First-principles data

NaHZr₂O₅ (Cm) / PBE / calculated minimum direct energy gap: 3.289 eV
ordered Cd₀.₅Zn₀.₅S₀.₅Se₀.₅ (P3m1), (0001) in-plane biaxial strain of +2%, no out-of-plane cell relaxation / PBE+SOC / calculated minimum direct energy gap: 0.905 eV [expt.: Cd0.5Zn0.5S0.5Se0.5 (wurtzite, P63mc): band gap 2.45 eV (film, 300 K, optical transmission)]
B20 RuGe (P213) / mBJ / calculated minimum direct energy gap: 0.309 eV [expt.: band gap 0.15 eV (B20 cubic, ceramic, electrical resistivity)]
ordered Cd₀.₂₅Zn₀.₇₅S (P3m1), shear strain of +6.75% between the [0001] and [112̄0] directions / HSE06@PBE / calculated minimum direct energy gap: 2.453 eV [expt.: Cd0.25Zn0.75S (alloy, P63mc): band gap 3.2 eV (film, optical absorption)]
Y₂ScAlO₆ (P4/mmm), cell parameters taken from La₂ScAlO₆ / r²SCAN / calculated minimum direct energy gap: 2.904 eV
HfSSe (P3m1) / GW (G0W0 from LDA) / calculated minimum direct energy gap: 2.244 eV
Si₂GeN₄ (P2₁/m) / HSE03 / calculated minimum direct energy gap: 5.137 eV
ordered PbS₀.₅Se₀.₂₅Te₀.₂₅ (Pm) / rev-vdW-DF2 / calculated minimum direct energy gap: 0.551 eV